Simulation summary

Within rSCAN, a 2D form of Cd2AsI is found to have a computed minimum vertical band gap of 0.578 eV.

Within HSE06, Ga2InAs3 in I-4m2, no. 119 is found to have a computed band-gap energy of 0.88 eV.

Within PET-OMat-S (machine-learned potential), Sc3InAlN5 in R3m is found to have an average volume per atom of 11.2 A^3/atom.

zinc-blende GaAs was studied in r2SCAN, where its average volume per atom equals 22.7 A^3/atom. As measured, it has a volume of 22.59 Å³/atom (diffraction).

Within PBE, HfTiO4 in I-4m2 (+2.25% shear strain between [110] and [001]) (remark: doubtful: the cells may differ in a second way, such as a distortion that only some of them made, so their differences needn't come from the stated change) is found to have a ⟨d_NN⟩ of 1.949 Å and a smallest first-neighbour distance of oxygen of 1.893 Å.

Within PBEsol, CsSbP2O8 in P-3 (-1.6% uniaxial strain along [0001]) is found to have a hole effective mass (harmonic mean over directions) of 2.232 mₑ, a strain-induced change in total energy of 0.622 meV atom⁻¹ and a longitudinal stress in uniaxial tension (+) or compression (−) of -0.514 GPa.

AgCuS in P4/nmm (+3.6% biaxial strain in the (100) plane, other dimensions held) was studied in PBEsol, where its average in-plane stress (tensile positive) equals 6.732 GPa.

fcc Ag was studied in GFN1-xTB (tight binding), where its total energy with respect to the P63/mmc structure equals -3.13 meV atom⁻¹.

Ni2PdRuSi4 in Pm, no. 6 was studied in PBE, where its average DOS within approximately ±0.2 eV of the Fermi level equals 0.247 states/eV per atom.

HfSi2O6 in C222, no. 21 (P = 12 GPa) was studied in PBE, where its average volume per atom equals 15.1 A^3/atom.

ScCu2PS2 in I4/mmm (-2% uniaxial strain along [100]) was studied in PET-OMAD-S (machine-learned potential), where its average volume per atom equals 17.6 A^3/atom.

Within HSE06@PBE, CdSnSeTe in R3m, no. 160 (remark: doubtful: the step to a band edge, which was taken from another method's bands, may not hold here) is found to have a computed minimum vertical band gap of 0.568 eV.

Within GLLB-SC, Si2GeO6 in C2, no. 5 (uniaxial strain ∥ [100]: +1.5%, transverse dimensions constant) (remark: doubtful) is found to have a hole effective mass (harmonic mean over directions) of 4.307 mₑ.

AlGaIn2S6 in R3, no. 146 was studied in HSE06@PBE, where its computed band-gap energy equals 1.61 eV.

Within TPSS, SrBa2O3 in P-3m1, no. 164 is found to have an effective mass of electrons of 0.53 mₑ.

SiGe in P-6m2, no. 187 (under biaxial strain of -1% in the (10-10) plane) was studied in Tersoff (force field) (remark: without LO-TO splitting), where its top zone-centre optical mode equals 515 cm⁻¹. Experiment gives Si0.5Ge0.5 (diamond-type random alloy, Fd-3m) a highest zone-centre phonon of 490 cm⁻¹ (film, 300 K, Raman scattering).